Formula; Symmetry; System; Method; Remark; Result; expt.
YN; No. 194; -; DFT-r2SCAN; -; "lattice constant a 4.019 Å; c 4.904 Å; volumetric mass density 4.982 g cm⁻³; nearest-neighbor distance averaged over all atoms 2.320 Å"; YN (cubic, Fm-3m): density 5.87 g/cm³
γ-Ge3N4; Fd-3m; +3% uniaxial strain along [111]; DFT-r2SCAN; -; atomic volume 10.1 Å^3/atom; -
SnYLa5SiC2; No. 71; -; DFT-PBEsol; -; E_f -0.40 eV/atom; -
MgKSb; No. 194; -; WC; -; lowest optical phonon frequency at Γ (imaginary shown as negative) 47.30 cm-1; -
CdLi2SiSe2STe; No. 8; +0.8% (001) biaxial strain; DFT-PBEsol; -; atomic volume 24.0 Å^3/atom; -
Zn2Ag4Y; No. 139; -; GAM; -; E_f -0.04 eV/atom; -
In2CaSe4; No. 97; -; evGW0@r²SCAN; -; calculated band gap 2.85 eV; -
TiSi3O8; No. 65; -; DFT-PBEsol; without LO-TO splitting; highest optical phonon frequency at Γ 897 cm-1; -
W4Nb3; I4/mmm; -; optB88-vdW; -; density of states N(E) averaged over approximately EF ± 0.2 eV 0.504 states/eV per atom; -
AuPtAg10; No. 69; +1.5% (100) biaxial strain; DFT-PBEsol; -; lowest optical phonon frequency at Γ (imaginary shown as negative) 44.06 cm-1; -
ZrCs2Br5I; No. 107; -; DFT-HSE06; -; E_f -1.83 eV/atom; -
Pd2ZrO6; No. 162; -; SevenNet-l3i5 (machine-learned potential); without LO-TO splitting; highest optical phonon frequency at Γ 691 cm-1; -
1T-SnSe2; No. 164; uniaxial [11-20] strain of +1.5%; r²SCAN+D3(BJ); -; calculated band gap 0.78 eV; unstrained SnSe2 (P-3m1): band gap 1.02 eV
AlIn5As2Sb4; No. 156; -; TASK; doubtful: so small a gap may close between the k-points; calculated band gap 0.09 eV; -
CdCN2; No. 166; uniaxial [11-20] strain of -1.5%; DFT-r2SCAN; -; "c 14.59 Å; volumetric mass density 4.821 g cm⁻³; nearest-neighbor distance averaged over all atoms 1.511 Å; distance from carbon to the closest atom in its first coordination shell 1.227 Å; longest C–neighbour distance in the first coordination sphere 1.227 Å; mean lateral strain ε_lat 0.428 %"; unstrained CdCN2 (R-3m): a = 3.532, c = 14.555 Å (diffraction)
PbMg2SiPAs3; No. 1; -; PET-OMAD-S (machine-learned potential); -; bulk modulus K 53 GPa; -